{"formula": "trigonal Ga3 Ge2 O14 Sb1 Sr3", "sg": "P321", "case": "+1.5% equibiaxial strain in (0001)", "xc": "evGW@r²SCAN", "calculated direct band gap [eV]": 6.213}
{"formula": "tetragonal Cd1 Se2 Zn1", "sg": "I-42d", "xc": "M06", "calculated direct band gap [eV]": 2.382, "lab value": "Cd1 Se2 Zn1 (alloy, F-43m): band gap 2.1 eV (experimental value quoted from Adachi's 2009 compilation)"}
{"formula": "orthorhombic Al1 As2 Ga3 Sb2", "sg": "Pmm2", "xc": "TASK", "calculated direct band gap [eV]": 1.028}
{"formula": "HfGe2Si3N8", "sg": "R-3m", "xc": "GLLB-SC", "calculated direct band gap [eV]": 2.322}
{"formula": "trigonal F2 O6 P2 Ti1", "sg": "P-3m1", "case": "+1.5% equibiaxial strain in (0001)", "xc": "HSE06+D3", "calculated direct band gap [eV]": 3.993, "total energy per atom referenced to zero strain [meV per atom]": 4.372, "average in-plane stress (σxx + σyy)/2 (tensile > 0) [GPa]": 3.809}
{"formula": "cubic P1 Rh1 S1", "sg": "P213", "case": "in the RhPSe lattice", "xc": "HSE06", "calculated direct band gap [eV]": 2.285}
{"formula": "ZnTe", "sg": "F-43m", "case": "+0.5% uniaxial strain along [111]", "xc": "CAM-B3LYP", "calculated direct band gap [eV]": 4.710, "lab value": "unstrained ZnTe (zinc blende, F-43m): band gap 2.25 eV"}
{"formula": "ScO2", "sg": "C2/m", "case": "-1.5% uniaxial strain along [100]", "xc": "MGGAC", "calculated direct band gap [eV]": 4.369}
{"formula": "trigonal Al1 F9 Sc2", "sg": "P-3m1", "xc": "LDA", "calculated direct band gap [eV]": 6.634}
{"formula": "monoclinic Hf1 S6 Ti1 Zr1", "sg": "Cm", "case": "+1.2% uniaxial strain parallel to [010]", "xc": "HSE06+D3(BJ)", "calculated direct band gap [eV]": 1.371}
{"formula": "CaHfO3", "sg": "Cmcm", "xc": "HSE06", "calculated direct band gap [eV]": 4.910}
{"formula": "rhombohedral Al4 B1 N5", "sg": "R3m", "xc": "HSE06", "calculated direct band gap [eV]": 5.110, "hole effective mass (harmonic mean over directions) [m0]": 0.723}